| Compound | Symmetry | System | Functional | Magnetization M [μB/atom] | measured |
|---|---|---|---|---|---|
| ZnCoBr4 | - | two-dimensional structure | hybrid DFT (HSE06) | 0.50 | - |
| MoFeCuMg | P4mm | (110) surface, 3.7 Å film | DFT (PBEsol) | 0.66 | - |
| CrTaO4 | Pmn21 | (100) surface, 9.1 Å film | r²SCAN+rVV10 | 0.50 | - |
| CdMnCl4 | C2/m | two-dimensional structure, layer count 2 | LDA+U | 0.83 | - |
| Bi2AlRuO6 | R-3 | - | DFT (PBEsol) | 0.10 | - |
| CoPt | - | (11-20)-oriented film, ~8 Å thick ({110} of the parent cubic lattice) | DFT (r2SCAN) | 1.21 | - |
| Fe4Ni (001) surface | I4/mmm | 14.2-Å-thick slab | revPBE | 2.33 | - |
| Fe2CoMn | P4/mmm | (110) surface, 3.9 Å film | DFT (r2SCAN) | 2.85 | - |
| MnNi2Ge2 | Cmcm | - | DFT (PBEsol) | 0.74 | - |
| Co | Fm-3m | (001) surface, 5.3 Å film | DFT (PBE) | 1.82 | - |
| NiFe | R-3m | - | DFT-LDA | 1.57 | NiFe (alloy, Fm-3m): saturation moment per atom 1.64 μB (magnetic induction) |
| MnCrFe8B4Si2 | I4/m | - | DFT (PBEsol) | 0.85 | - |